Calculated properties

We ran r²SCAN on Sc5Al (Cmcm) and found that its formation energy is -0.16 eV/atom. We ran Slack's formula on r2SCAN+U's elastic constants on Mo2O3 (R-3c) and found that its lattice thermal conductivity at 300 K by Slack's formula is 3.5 W/(m K). When the α-Nb2C (102) surface (Pnma) is calculated with r²SCAN, the surface energy is 3.14 J/m2. When rhombohedral perovskite LaCrO3 is calculated with r²SCAN, the magnetic moment is 0.00 μB/atom. We ran DD-RSH-CAM on CaMg2N2 (P-3m1) and found that its calculated band gap is 3.68 eV. In the lab, it shows a band gap of 3.2 eV (trigonal P-3m1, powder, 300 K, diffuse reflectance). We ran HSE06 on Li2HfO3 (C2/c) and found that its calculated least direct gap is 6.09 eV and its calculated band gap with spin-orbit coupling is 5.96 eV. When LiNbO3-type ZnGeO3 (R3c) is calculated with HSE06, the calculated least direct gap is 3.68 eV and the calculated band gap with spin-orbit coupling is 3.68 eV. We ran r2SCAN+rVV10 on PdTe7Se32 (P1) and found that its magnetic moment is 0.00 μB/atom. When Mg2V3O9 (Cc) is calculated with r2SCAN+U, the magnetic moment is 0.00 μB/atom. We ran r²SCAN on the Fe2Co4GaSi (11-20) surface (R-3m) and found that its surface energy is 2.37 J/m2. We ran r²SCAN on the (11-22) surface of Rh2SnBi (P-6m2) and found that its work function is 4.27 eV. When Bi7ScGe6O24 (R3) is calculated with r2SCANh, the magnetic moment is 0.00 μB/atom. We ran r²SCAN on the Zr2Co17 (02-21) surface (R-3m) and found that its surface energy is 2.44 J/m2. We ran r²SCAN on TbAsS (Pnma) and found that its bulk modulus is 90 GPa. When the ordered Zr0.25Ti0.75 (21-31) surface (P63/mmc) is calculated with PBEsol, the work function is 3.72 eV. When YAuBi (F-43m) is calculated with r²SCAN, the bulk modulus is 73 GPa.